boron nitride (BN) [F-43m], 3 GPa by r2SCAN meta-GGA => volume 5.8 Å³/atom [measured: BN (F-43m) at ambient pressure: volume 5.91 Å³/atom (diffraction)]
InAl4As4Sb [Imm2], under uniaxial strain of -2.4% in the [100] direction by DFT-LDA => hole mass (harmonic mean over directions) 0.179 m_e, energy relative to the unstrained cell 4.412 meV/atom, uniaxial stress, positive in tension -2.396 GPa